First-principles data

InKSe2 (No. 15); optB86b-vdW; computed E_g^dir: 1.47 eV; vs lab value: InKSe2 (C2/c): band gap = 2.71 eV (film, UV/visible spectroscopy)